Ag16 Mg7 O32 Pb1 (I-4, no. 82) | r²SCAN | E_form: -0.81 eV atom⁻¹
Fe5Pt (Cmmm), (011) surface | r²SCAN | surface formation energy: 2.51 J/m²
Tl2Hg5Te8 (I-4m2), (111) surface | r2SCAN+rVV10 | surface formation energy: 0.34 J/m²
Sr4HfO6 (R-3c) | r²SCAN | E_form: -3.22 eV atom⁻¹
Ga3 N20 O56 Pt1 (C2, no. 5), (010) surface plane | r2SCAN+rVV10 (remark: perhaps lowered by a distortion) | surface formation energy: 0.16 J/m²
thortveitite-type Cd2V2O7 | HSE | electron Fermi-surface complexity factor calculated with the HSE06 hybrid functional: 2 | HSE06 conduction-band effective mass in the light-mass direction: 1.11 m_e | maximum eigenvalue of the electron effective mass tensor at the HSE06 level: 2.75 m_e | min[E_CB2(k) − E_CB1(k)] for k near the CBM (HSE06): 0.37 eV | assured HSE06 conduction-band complexity factor: 2 | assured HSE06 electron DOS effective mass: 2.58 m_e
Ba8 Nb7 O24 (P-3m1, no. 164), (0001) surface plane | r²SCAN | work function Φ: 1.96 eV
Ag2 Ge1 Hg1 Se3 Te1 (Cm, no. 8), neutral Vac_Ag center, Ag-rich growth conditions | r2SCAN+rVV10 | energy of formation: 0.32 eV
Ba1 Cu1 Sc1 Te3 (Cmcm, no. 63) | r²SCAN | average volume per atom: 29.6 Å³ per atom
ordered MgTe0.0625Se0.5S0.4375 (I-42m, no. 121) | r2SCANh | average volume per atom: 25.0 Å³ per atom
Ga2 Mn1 O4 (Fd-3m, no. 227) | r2SCAN+U | compression modulus: 185 GPa
K2 Pt3 Se6 Sn1 (R-3m, no. 166), neutral Vac_Se center | r2SCAN+rVV10 | total magnetic moment change ΔM upon vacancy formation: 0.00 μ_B
Pr2Rh3Si (R-3m) | r²SCAN (remark: 4f levels left out) | calculated energy gap: 0.00 eV
Ca1 Ga1 Pt1 (Pnma, no. 62) | r²SCAN | compression modulus: 92 GPa
Se2 W1 (P63/mmc, no. 194) | HSE06+D3 | average volume per atom: 18.9 Å³ per atom [measured: volume 20.15 Å³/atom (diffraction)]
Ba2 Ge5 Pt4 (Cmcm, no. 63), (110) surface plane | r²SCAN | ΔE_ads of undissociated CH4 at the r²SCAN level: -0.14 eV